Calculated properties

Experimentally, unstrained KAlO2 (Pbca) has a volume of 14.35 Å³/atom (diffraction).
Q: What does r2SCAN give for orthorhombic KAlO2 ((001) biaxial strain, ε = +0.8%)?
A: The volume is 14.4 Å³/atom.

Task: estimate the GW (G0W0 from r2SCAN) result for C2H4N2S2 [P21/c] (at 2 GPa).
Answer: calculated bandgap energy 3.93 eV

Task: estimate the PET-OMat-S (machine-learned potential) result for intermetallic TiCr5Ga2 [P-4m2] (-1.5% [100] uniaxial strain).
Answer: energy relative to the unstrained structure 2.287 meV per atom and σ (uniaxial, tension positive) -3.904 GPa

Q: What does PBEsol give for O3-NaScO2?
A: The median optical transition energy is 8.076 eV.

Q: What does LDA give for intermetallic YZrCo2 [P4/mmm] (remark: doubtful)?
A: The net magnetic moment μ is 0.00 μB/atom.

Task: estimate the r2SCAN+rVV10 result for Sn2ZrS4Te2 [P-3m1].
Answer: DOS within ~0.2 eV of EF 0.252 states/eV per atom

Task: estimate the r2SCAN+rVV10 result for C2H8MgN2O4Se2 [P21/c] (at 8 GPa) (remark: doubtful).
Answer: hole eff. mass (directional harmonic avg.) 6.482 m0

Q: What does WC give for MnFePtNi [Pmmm]?
A: The DOS within ~0.4 eV of EF is 0.834 states/eV per atom and the maximum spin magnetic moment on a single atom is 3.251 Bohr magnetons.

Q: What does PET-OMAD-S (machine-learned potential) give for the lead cadmium tin selenide PbCdSnSe3 [P3m1] (remark: without LO-TO splitting)?
A: The top zone-centre optical mode is 167 cm-1.

Task: estimate the PBEsol result for intermetallic EuPd [Cmcm] (remark: doubtful: the average over energy may be far from the value at the Fermi level itself, and can even change the other way).
Answer: DOS within ~0.2 eV of EF 4.859 states/eV per atom

When La2Cu2O5 (Pbam) is measured, a = 5.546, b = 10.472, c = 3.88 Å (296 K, diffraction, on the paper's own axes).
Task: estimate the r2SCAN result for La2Cu2O5 [Pbam] (-2.4% biaxial strain in the (001) plane).
Answer: cell length a 5.307 Å, b 10.25 Å, cell parameter along the c axis 3.957 Å, ρ_calc 7.482 g/cm³, mean nearest-neighbour (NN) spacing 2.023 Å and shortest center-to-vertex distance in the Cu coordination polyhedron 1.869 Å

Q: What does PBEsol give for ordered In0.4Al0.6As0.8Sb0.2 [Imm2]?
A: The modulus of rigidity (Hill average) is 31.09 GPa, the VRH Young's modulus is 79.80 GPa, the Hill-averaged Poisson ratio is 0.283, the hardness (Vickers, empirical estimate) is 4.694 GPa and the polycrystalline P-wave velocity is 4.698 km s⁻¹.

Q: What does r2SCAN give for intermetallic Ba2RhPdSn4 [Amm2] (at 1.5 GPa)?
A: The DOS within ~0.2 eV of EF is 0.430 states/eV per atom.

Task: estimate the PBEsol result for the zirconium vanadium sulfide ZrV2S [Cmcm].
Answer: bulk elastic modulus 184 GPa

Q: What does OFR2 give for the scandium aluminum gallium oxide Sc6AlGaO [P4/nmm]?
A: The DOS within ~0.4 eV of EF is 0.990 states/eV per atom.

Q: What does PET-OMat-S (machine-learned potential) give for ThMn12-type Be12Ti?
A: The heat of formation is -0.18 eV per atom.

Task: estimate the r2SCAN result for the lanthanum nickel aluminum oxide La2NiAlO6 [R-3].
Answer: DOS within ~0.2 eV of EF 0.290 states/eV per atom, spin polarization P close to the Fermi level 100 % and maximum spin magnetic moment on a single atom 0.996 Bohr magnetons

Experiment gives ZrTe5 (Cmcm) a band gap of 0.01 eV (single crystal, approximate, chemical vapour transport grown, resistivity peak at 145 K).
Task: estimate the HSE06+D3(BJ) result for the zirconium telluride ZrTe5 [Cmcm] (+1.5% [001] uniaxial strain).
Answer: calculated bandgap energy 0.00 eV

Task: estimate the r2SCAN result for Hg2SO4 [P2/c].
Answer: effective mass of electrons 0.38 m0

Task: estimate the PBEsol result for Ca2Ir4ZnSi3 [P-4m2] (on the lattice of Ca2Ir4ZnGe3).
Answer: c33 180.6 GPa, c44 46.00 GPa, Hill-averaged Poisson ratio 0.319, polycrystalline P-wave velocity 4.520 km s⁻¹, transverse sound velocity vt of the polycrystalline aggregate 2.332 km s⁻¹ and θD from elastic constants 298.8 K

Task: estimate the r2SCAN result for the lithium calcium lutetium fluoride LiCaLuF6 [P3] (remark: doubtful: the differences between the cells may be largely numerical noise or rounding).
Answer: effective mass of electrons 0.58 m0

Q: What does HSE06 give for In4PAsSb2 [Aem2]?
A: The calculated minimum direct band gap is 0.333 eV.

Q: What does revPBE0 give for MgPb3S3Se [R3m] (+3% biaxial strain in the (0001) plane)?
A: The calculated bandgap energy is 1.71 eV.

Q: What does PBEsol give for ordered MnHgSe0.5Te1.5 [P3m1]?
A: The DOS within ~0.2 eV of EF is 0.226 states/eV per atom, the spin polarization P close to the Fermi level is -57.82 % and the maximum spin magnetic moment on a single atom is 4.155 Bohr magnetons.